Volume, by material and method

CsVMo2O8 (P-3m1): measured: 18.45 Å³/atom (diffraction) | calculated: r²SCAN 18.79 Å³/atom; GGA-PBE 19.87 Å³/atom; GGA-PBEsol 18.41 Å³/atom
B2 TaRu (Pm-3m): measured: 16.19 Å³/atom (diffraction) | calculated: GGA-PBE 15.98 Å³/atom; r²SCAN 15.77 Å³/atom; WC 15.59 Å³/atom
Ba2Nd2Cu2Ti2O11 (P4/mmm): measured: 12.70 Å³/atom (diffraction) | calculated: r²SCAN+U 12.75 Å³/atom; r²SCAN 12.71 Å³/atom
Rb3CuO2 (P21/c): measured: 23.79 Å³/atom (diffraction) | calculated: r²SCAN 23.62 Å³/atom; HSE 24.02 Å³/atom; GGA-PBEsol 23.19 Å³/atom
Zr2Fe (I4/mcm): measured: 19.01 Å³/atom (diffraction) | calculated: GGA-PBE 18.69 Å³/atom; HSE 18.46 Å³/atom; r²SCAN 18.57 Å³/atom
C10H9N3O2 (P-1): measured: 9.97 Å³/atom (296 K, diffraction); 9.86 Å³/atom (100 K, diffraction) | calculated: r²SCAN+rVV10 9.34 Å³/atom
Pu5Os3 (I4/mcm): measured: 20.96 Å³/atom (diffraction) | calculated: r²SCAN 21.93 Å³/atom
Ba7Ru4O15Cl2 (R-3m): measured: 17.79 Å³/atom (diffraction) | calculated: r²SCAN 18.04 Å³/atom
SbCl3F6 (Cmce): measured: 18.11 Å³/atom (130 K, diffraction) | calculated: r²SCAN+rVV10 17.35 Å³/atom
Ce6Mg23C (Fm-3m): measured: 25.59 Å³/atom (298 K, diffraction) | calculated: r²SCAN 25.2 Å³/atom
PtI4 (Pbca): measured: 34.80 Å³/atom (diffraction) | calculated: r²SCAN+rVV10 34.88 Å³/atom
2H-SiC (P63mc): measured: 10.34 Å³/atom (diffraction) | calculated: LDA 10.14 Å³/atom; r²SCAN 10.34 Å³/atom; GGA-PBE 10.5 Å³/atom
Sr4Pd5P5 (Cmcm): measured: 20.08 Å³/atom (diffraction) | calculated: r²SCAN 20.28 Å³/atom
Nd3Si2S8Br (C2/c): measured: 22.97 Å³/atom (diffraction) | calculated: r²SCAN 23.6 Å³/atom; HSE 23.57 Å³/atom
Mg10Si3O14(OH)4 (Pnn2): measured: 8.94 Å³/atom (diffraction) | calculated: PBE0 8.88 Å³/atom; GGA-PBEsol 8.93 Å³/atom; GGA-PBE 9.19 Å³/atom
DyB2C2 (P4/mbm): measured: 10.16 Å³/atom (diffraction); 10.11 Å³/atom (diffraction) | calculated: GGA-PBEsol 9.91 Å³/atom; r²SCAN 10.12 Å³/atom